According to DFT (PBEsol), bismuth antimonide in P2/m ((3,3) superlattice) (remark: doubtful: differences from other cells or methods may come from unequal k-meshes, smearings or other settings) has a density of states within about 0.4 eV of the Fermi level of 0.206 states/eV per atom.
According to DFT (PBE), GaAlIn2Sb4 in R3m ((2,2) superlattice) has an energy of formation of -0.1 eV/atom.
According to GFN1-xTB (tight binding), zinc-blende aluminium phosphide in F-43m has a shear modulus (Hill average) of 37.89 GPa, a Young's modulus (Hill average) of 96.13 GPa, an elastic constant C11 of 102.5 GPa, an elastic constant C12 of 52.64 GPa, an elastic constant C44 of 50.14 GPa and a Poisson's ratio (Hill average) of 0.269.
At the PBE+D3(BJ) level, a freestanding sheet of Ta2SiS2 shows a lattice constant a of 3.504 Å, a mean distance to the nearest neighbour of 2.505 Å and a height between the outermost atoms of 5.921 Å.
At the DFT (PBE) level, WSiGe in Cmmm ((1,1) superlattice) shows a volume of 15 Å³/atom.
According to DFT (PBEsol), MgZnSn2Se4 in Pm (2 + 2 superlattice) has a mean electron mass of 0.29 m_e.
According to DFT (PBE), W in Im-3m has a volume of 16 Å³/atom. In the lab, it shows a volume of 15.85 Å³/atom (298 K, diffraction).
According to DFT (PBE), RbCsBr2 in P4/mmm ((4,4) superlattice) has a volume of 40 Å³/atom.
At the optB88-vdW level, Lu2Au2SnGe in P3m1 (2 + 2 superlattice) shows a volume of 22 Å³/atom.
According to PET-OMat-S (machine-learned potential), Ga2AlInN2As2 in P3m1 (1 + 1 superlattice) has an energy of formation of 0.0 eV/atom.
At the DFT (PBEsol) level, ZrHfSe2Te2 in Pm shows a density of states within about 0.4 eV of the Fermi level of 0.245 states/eV per atom.
According to rSCAN, NiPdSeTe in P3m1 has a density of states within about 0.4 eV of the Fermi level of 0.583 states/eV per atom.
According to DFT (PBEsol), HfCo2 in Fd-3m has an energy of formation of -0.4 eV/atom. As measured, it has a formation enthalpy of -118.2 kJ/mol, or -0.4084 eV/atom (298 K, direct synthesis calorimetry).
According to DFT (PBEsol), Hf3CN in R32 has an energy of formation of -1.2 eV/atom.
At the DFT (PBE) level, MnPtPdNi in Pmmm (remark: doubtful: it includes the strain energy of another functional's geometry) shows an energy of formation of -0.2 eV/atom.
At the TPSS level, LiScSeS in P3m1 (2 + 2 superlattice) shows a calculated band gap of 1.0 eV.
According to DFT (PBEsol), NbAl5 in P6322 (remark: doubtful) has a density of states within about 0.4 eV of the Fermi level of 0.497 states/eV per atom.
According to rev-vdW-DF2, a freestanding sheet of germanium carbide (bilayer, parallel stacking, C over Ge) (remark: doubtful) has an electron affinity of 3.2 eV.
According to PET-MAD-S 1.6+D3(BJ) (machine-learned potential), ZrHfS2Se2 in P3m1 ((1,1) superlattice) has an elastic constant C44 of 7.93 GPa.
At the DFT (PBEsol) level, RuFeSiP in Pm ((2,2) superlattice) shows a volume of 12 Å³/atom.
According to vdW-DF-cx, W4AlTi in Cmme ((2,2) superlattice) has a density of states within about 0.4 eV of the Fermi level of 0.709 states/eV per atom.
At the DFT (PBE) level, PdAuSn4Bi4 in C2 (1 + 1 superlattice) (remark: doubtful: it includes the strain energy of another functional's geometry) shows an energy of formation of -0.1 eV/atom.
At the AM05 level, Al8SrBa in P4/mmm ((1,1) superlattice) shows a density of states within about 0.4 eV of the Fermi level of 0.278 states/eV per atom.
According to PET-OMAD-S (machine-learned potential), CdHgAs4 in F222 (1 + 1 superlattice) has a shear modulus (Hill average) of 16.74 GPa, a Young's modulus (Hill average) of 44.00 GPa, a highest zone-centre vibration of the computed cell of 246.8 cm⁻¹, a Poisson's ratio (Hill average) of 0.314, a longitudinal speed of sound in a polycrystal of 3.023 km/s and a transverse speed of sound in a polycrystal of 1.573 km/s.